Calculated properties

half-Heusler NiYSb, uniaxially strained by +3% along [001] by LDA -> mean atomic volume 20.2 Å³ per atom [experiment: unstrained NiYSb (F-43m): volume = 20.96 Å³/atom (diffraction)]
tetragonal SnP by LDA -> mean atomic volume 21.3 Å³ per atom
rhombohedral WSeTe (R3m, no. 160) by LDA -> mean atomic volume 21.7 Å³ per atom
trigonal TiZr2C3 (P-3m1, no. 164) by PBE -> mean atomic volume 12.1 Å³ per atom
zinc-blende GaAs (F-43m, no. 216), uniaxially strained by -1% along [110] by GFN1-xTB (tight binding) -> mean atomic volume 24.0 Å³ per atom [experiment: unstrained GaAs (F-43m): volume = 22.59 Å³/atom (diffraction)]
trigonal ZnHgSSe (P3m1, no. 156) by PBEsol -> mean atomic volume 23.8 Å³ per atom
hcp Y (P63/mmc, no. 194) by PBEsol -> mean atomic volume 31.4 Å³ per atom [experiment: volume = 33.01 Å³/atom (diffraction)]
KNaF2 (P4/mmm) by optB88-vdW -> mean atomic volume 16.4 Å³ per atom
cubic Sn2Ir (Fm-3m, no. 225) by PBE -> mean atomic volume 22.7 Å³ per atom [experiment: volume = 21.22 Å³/atom (diffraction)]
Cu3Au-type SnPt3, at 8 GPa by r2SCAN -> mean atomic volume 15.8 Å³ per atom [experiment: SnPt3 (Pm-3m) at ambient pressure: volume = 16.00 Å³/atom (diffraction)]
MgAl2O4 spinel (Fd-3m) by PET-MAD-S 1.6 (machine-learned potential) -> mean atomic volume 9.4 Å³ per atom [experiment: volume = 9.42 Å³/atom (diffraction)]
α-quartz SiO2 by PET-MAD-S 1.6 (machine-learned potential) -> mean atomic volume 12.7 Å³ per atom [experiment: volume = 12.58 Å³/atom (298 K, diffraction)]